According to r²SCAN, HfS$_{5}$Y$_{2}$ (space group #62) has a ΔE$_{f}$ of -2.2 eV atom⁻¹.
At the r²SCAN level, Cu$_{2}$ErGaO$_{7}$Sr$_{2}$ (space group #46) shows a ΔE$_{f}$ of -2.4 eV atom⁻¹.
At the r²SCAN level, Ca$_{2}$CrMgN$_{4}$ (space group #31) shows a ΔE$_{f}$ of -1.0 eV atom⁻¹.
At the r²SCAN+U level, Ca$_{2}$F$_{6}$Ni (space group #136) shows a ΔE$_{f}$ of -3.5 eV atom⁻¹.
According to r²SCAN, BaFe$_{2}$S$_{3}$ (space group #6) has a ΔE$_{f}$ of -1.2 eV atom⁻¹.
According to r²SCAN+rVV10, AuF$_{6}$Si (space group #2) has a ΔE$_{f}$ of -2.5 eV atom⁻¹.
According to r²SCAN, CuGa2AsS2 (space group I-4m2) has a ΔE$_{f}$ of -0.6 eV atom⁻¹.
According to r²SCAN, La$_{5}$O$_{12}$Ta$_{2}$ (space group #12) has a ΔE$_{f}$ of -3.6 eV atom⁻¹.
According to r²SCAN, P$_{3}$PrZn$_{3}$ (space group #194) has a ΔE$_{f}$ of -0.7 eV atom⁻¹.
According to r²SCAN, Bi$_{5}$CuS$_{8}$ (space group #5) has a ΔE$_{f}$ of -0.4 eV atom⁻¹.
According to r²SCAN, ScPdZn (space group Cmcm) has a ΔE$_{f}$ of -0.7 eV atom⁻¹.
At the r²SCAN+rVV10 level, S$_{3}$SnTl$_{2}$ (space group #12) shows a ΔE$_{f}$ of -0.5 eV atom⁻¹.
At the r²SCAN level, ZnWN2 (space group P63mc) shows a ΔE$_{f}$ of -0.4 eV atom⁻¹.
According to r²SCAN, BNNb$_{2}$ (space group #63) has a ΔE$_{f}$ of -1.1 eV atom⁻¹.
At the r²SCAN+rVV10 level, Ga$_{2}$Se$_{2}$Te$_{2}$Zn (space group #1) shows a ΔE$_{f}$ of -0.6 eV atom⁻¹.
According to r²SCAN+rVV10, Ba$_{3}$S$_{2}$Se (space group #164) has a ΔE$_{f}$ of -2.4 eV atom⁻¹.
According to r²SCAN, KNaPrTaO5 (space group P4/nmm) has a ΔE$_{f}$ of -3.0 eV atom⁻¹.
Measurements on BaO3Zr (Pm-3m) find a formation enthalpy of -1780 kJ/mol, or -3.689 eV/atom (298 K, Barin's thermochemical tables). At the r²SCAN level, cubic BaO$_{3}$Zr shows a ΔE$_{f}$ of -3.6 eV atom⁻¹.
According to r²SCAN, CaZnGeO4 (space group Cmcm) has a ΔE$_{f}$ of -2.2 eV atom⁻¹.
According to r²SCAN, GaNiTa (space group #216) has a ΔE$_{f}$ of -0.4 eV atom⁻¹.
According to r²SCAN, KLi6BiO6 (space group R-3m) has a ΔE$_{f}$ of -1.8 eV atom⁻¹.
At the r²SCAN level, LiO$_{3}$Sb (space group #52) shows a ΔE$_{f}$ of -1.9 eV atom⁻¹.
At the r²SCAN+rVV10 level, pyrite-type CdSe$_{2}$ shows a ΔE$_{f}$ of -0.5 eV atom⁻¹.
According to r²SCAN, Dy$_{2}$O$_{4}$Sr (space group #62) has a ΔE$_{f}$ of -3.7 eV atom⁻¹.
At the r²SCAN+rVV10 level, F$_{6}$In$_{2}$Si (space group #69) shows a ΔE$_{f}$ of -2.8 eV atom⁻¹.
According to r²SCAN, YSc2N3 (space group Immm) has a ΔE$_{f}$ of -2.0 eV atom⁻¹.
According to r²SCAN+U, Mg$_{2}$O$_{4}$V (space group #141) has a ΔE$_{f}$ of -2.8 eV atom⁻¹.
Measurements on GdTe3 (Cmcm) find a formation enthalpy of -385.9 kJ/mol (298 K, EMF of concentration cells against a GdTe electrode). At the r²SCAN+rVV10 level, GdTe$_{3}$ (space group #63) shows a ΔE$_{f}$ of -1.1 eV atom⁻¹.
Experiment gives N6Zn (phase not stated) a formation enthalpy of 52 kcal/mol, or 0.322 eV/atom (298.15 K). According to r²SCAN+rVV10, N$_{6}$Zn (space group #14) has a ΔE$_{f}$ of 0.4 eV atom⁻¹.
At the r²SCAN+rVV10 level, Mg4Te3S (space group Pmn21) shows a ΔE$_{f}$ of -1.2 eV atom⁻¹.
At the r²SCAN+U level, Y2MnFeO6 (space group P21/c) shows a ΔE$_{f}$ of -2.9 eV atom⁻¹.
According to r²SCAN+rVV10, Ca$_{2}$P$_{2}$Sr (space group #164) has a ΔE$_{f}$ of -1.4 eV atom⁻¹.